Simulation summary

As measured, CrReO4 (C2/m) has an ordered moment of 1.91 μB (for Cr, 2 K, neutron powder diffraction).
Q: What does r2SCAN+U give for CrReO4 in C2/m, no. 12?
A: The largest local moment is 2.33 μB, the spontaneous magnetization is 0.00 T and the min(E_non-FM) − EFM is -43 meV per magnetic atom.

Task: estimate the r2SCAN result for Rb3Sc2CrO6 in C2/m.
Answer: average volume per atom 14 Å3/atom